Computed values

Task: estimate the PBEsol result for hexagonal Y2O3 (P-3m1, No. 164).
Answer: shear modulus (VRH average) 51.42 GPa, Hill Young's modulus EH 138.6 GPa, c11 259.1 GPa, c12 149.4 GPa and c13 101.3 GPa
In experiments on Y2O3 (Ia-3), the shear modulus is 67 GPa and the Young's modulus is 181.1 GPa (polycrystal, 293 K).

Q: What does PBEsol give for cubic SrNa (Pm-3m, No. 221)?
A: The DOS near EF (about ±0.2 eV) is 0.777 states/eV per atom, the average Fermi velocity is 6.045 10⁵ m/s, the orientationally averaged unscreened plasma frequency is 4.420 eV and the ⟨ρλ⟩ (orientational average) is 16.74 10⁻¹⁶ Ω m².

Task: estimate the PBEsol result for blue gold (AuIn2) (ε_biax = +3% in the (111) plane, all other strains zero).
Answer: intrinsic resistivity at 300 K 9 micro-ohm cm
Experiment gives unstrained AuIn2 (Fm-3m) a resistivity of 6.3 μΩ cm (273 K).

Task: estimate the r2SCAN result for hexagonal TiMoCo6 (P-6m2, No. 187).
Answer: DOS near EF (about ±0.2 eV) 0.789 states/eV per atom, shear modulus (VRH average) 139.6 GPa, Hill Young's modulus EH 356.2 GPa, c11 459.6 GPa, c12 182.7 GPa and c13 146.2 GPa

Q: What does PET-OMat-S (machine-learned potential) give for hexagonal La2O3 ((0001)-plane biaxial strain: -2.4%)?
A: The average κL at 300 K is 4.124 W m⁻¹ K⁻¹, the phonon thermal conductivity perpendicular to the c-axis at 300 K is 4.365 W m⁻¹ K⁻¹, the lattice thermal conductivity in the c direction at 300 K is 3.641 W m⁻¹ K⁻¹ and the average κL at 300 K (isotopically pure) is 4.126 W m⁻¹ K⁻¹.

Task: estimate the PBEsol result for trigonal ordered In0.5Al0.5P (P3m1, No. 156).
Answer: lattice parameter a 4.000 Å, unit-cell parameter c 6.585 Å, calculated density 3.709 g/cm3 and average nearest-neighbour interatomic distance 2.412 Å

Task: estimate the PBE result for Mo (Im-3m) (at 2.5 GPa).
Answer: volume per atom 16 Å3/atom
In experiments on Mo (Im-3m) at ambient pressure, the volume is 15.59 Å³/atom (diffraction).

Q: What does MEAM (force field) give for TiN (P = 7.5 GPa)?
A: The volume per atom is 9 Å3/atom.
When TiN (Fm-3m) at ambient pressure is measured, the volume is 9.49 Å³/atom (diffraction).

Q: What does GFN1-xTB (tight binding) give for LiPd7 (Fm-3m)?
A: The volume per atom is 15 Å3/atom.

Task: estimate the r2SCAN result for hexagonal PtCu (P-6m2, No. 187).
Answer: product of resistivity and electron mean free path along the c direction 13.67 10⁻¹⁶ Ω m²

Task: estimate the PBEsol result for gamma-TiAl (P4/mmm, No. 123) (P = 2 GPa).
Answer: ρ0λ within the basal plane 7.933 10⁻¹⁶ Ω m² and product of resistivity and electron mean free path along the c direction 10.07 10⁻¹⁶ Ω m²

Task: estimate the PET-OMAD-S (machine-learned potential) result for cubic VZn3 (Pm-3m, No. 221) (P = 4 GPa).
Answer: polycrystalline longitudinal sound velocity 5.484 km/s, shear sound speed (polycrystalline) 3.025 km/s and θD^el 428.0 K

Task: estimate the rigid-ion Morse (force field) result for tetragonal rutile SnO2 ((001)-plane biaxial strain: -3%) (remark: without LO-TO splitting).
Answer: ω_max(Γ) 930 cm^-1
Experimentally, unstrained SnO2 (rutile, P42/mnm) has a highest zone-centre phonon of 776 cm⁻¹ (single crystal, B2g, Raman).

Task: estimate the PBEsol result for L12 ScAl3 (Pm-3m, No. 221).
Answer: maximum zone-centre vibrational frequency of the computational cell 345.3 cm^-1, Poisson's ratio (Voigt–Reuss–Hill average) 0.178, polycrystalline longitudinal sound velocity 7.890 km/s, shear sound speed (polycrystalline) 4.939 km/s and θD^el 631.0 K
Measurements on it find a Poisson's ratio of 0.201.

Q: What does r2SCAN give for hexagonal HfVNb2N4 (P-6m2, No. 187)?
A: The volume per atom is 10 Å3/atom.

Task: estimate the r2SCAN+SOC result for trigonal GaAl2N3 (P3m1, No. 156).
Answer: average electron effective mass 0.26 m_e

Q: What does WC give for CaGe (Cmcm)?
A: The DOS near EF (about ±0.2 eV) is 0.435 states/eV per atom and the average Fermi velocity is 4.253 10⁵ m/s.

Task: estimate the PW91 result for trigonal ScInGaN3 (P3m1, No. 156).
Answer: harmonic average of the effective mass of holes over crystal directions 0.683 m_e

Q: What does revTPSS give for cubic Zn4Te3O (P-43m, No. 215) (remark: doubtful: it includes the strain energy of another functional's geometry)?
A: The ΔE_mix vs. F-43m ZnTe and F-43m ZnO is 180.8 meV atom⁻¹.

Q: What does PBEsol give for cubic Y3LuPt4Sb4 (P-43m, No. 215)?
A: The shear sound speed (polycrystalline) is 2.286 km/s, the θD^el is 267.2 K and the harmonic average of the effective mass of holes over crystal directions is 0.091 m_e.

Q: What does PET-OMAD-S+D3(BJ) (machine-learned potential) give for ScAl2N3 (P3m1)?
A: The volume per atom is 11 Å3/atom.

Task: estimate the PBE result for hexagonal MgB2 ((11-20)-plane biaxial strain: -2.4%).
Answer: volume per atom 9 Å3/atom
Experiment gives unstrained MgB2 (P6/mmm) a volume of 9.68 Å³/atom (diffraction).

Q: What does HSE06@PBE give for trigonal SrMg2N2 (P-3m1, No. 164) (ε_[11-20] = +0.8%, uniaxial)?
A: The calculated minimum direct band gap is 2.940 eV.

Task: estimate the PBE result for HfSiC2 (R3m) (remark: without LO-TO splitting).
Answer: ω_max(Γ) 764 cm^-1